Calculated properties

With HSE06@PBE, we obtain for Cs2Zn3N2Se (No. 191) (P = 3 GPa) a calculated E_g of 1.29 eV. Calculations on Tl2Ga2SeTe3 (No. 42) (+2% biaxial strain parallel to (100)) with hybrid DFT (HSE06) yield a calculated E_g of 0.79 eV. Experiment gives Ca3WO6 (P21/c) at ambient pressure a band gap of 3.6 eV (powder, diffuse reflectance). Calculations on Ca3WO6 (No. 148) (P = 4 GPa) with PBE0@PBE yield a calculated E_g of 6.00 eV. With HSE06@PBE, we obtain for GeSi2N4 (Pm) (-2% uniaxial strain along [001]) a calculated E_g of 4.87 eV.